## ordered Ga₀.₅In₀.₅Sb (C2/m, #12)
DFT-LDA results
volume: 24.5 A^3/atom

## rock-salt NaH
GGA-PBEsol results
hole effective mass (harmonic mean over directions): 1.409 m_e

## MgSnGe₂O₄ (I4mm, #107), pressurized to 0.5 GPa
rev-vdW-DF2 results
relative volume change: -1.018 %

## TiBiFe₂O₆ (R3, #146)
GGA-PBEsol results
lattice parameter a: 5.280 Å
cell parameter along the c axis: 14.08 Å
ρ: 6.807 g/cm³
average nearest-neighbor distance ⟨dNN⟩: 1.991 Å

## ordered Sc₀.₅In₀.₅N (R-3m, #166)
GGA-PBE results
bulk modulus B0: 175 GPa

## TiW (Cmmm, #65), +3% (010) biaxial strain
GGA-PBE results
volume: 16.7 A^3/atom

## Li₄AlGa₃O₈ (P1, #1), -2.4% (001) biaxial strain
r2SCAN meta-GGA results
strain energy: 6.990 meV/atom
average in-plane stress (tensile positive): -3.863 GPa

## berthierite (FeSb₂S₄) (Pnma, #62), +2.4% (001) biaxial strain
r2SCAN meta-GGA results
volume: 20.9 A^3/atom
expt.: unstrained FeSb2S4 (Pnma): volume 21.77 Å³/atom (diffraction)

## PbZnSeTe (R3m, #160)
MACE-MPA-0 (machine-learned potential) results
remark: without LO-TO splitting
top zone-centre optical mode: 183 1/cm

## ordered Cd₀.₅Hg₀.₅Se (P-4m2, #115), +0.5% (001) biaxial strain
revPBE results
volume: 31.5 A^3/atom

## SnSi₅C₆ (Cm, #8), +2.4% (001) biaxial strain
GGA-PBEsol results
lattice parameter a: 16.84 Å
b: 3.234 Å
cell parameter along the c axis: 5.433 Å
ρ: 3.975 g/cm³
average nearest-neighbor distance ⟨dNN⟩: 1.915 Å
minimum first-shell distance around Si: 1.844 Å

## Pt₂Ni₂SiGe₃ (Pm, #6), +3% (010) biaxial strain
r2SCAN meta-GGA results
maximum distance from Si to its first-shell neighbors: 2.893 Å
lattice strain Δd/d0 of the (010) planes: -3.433 %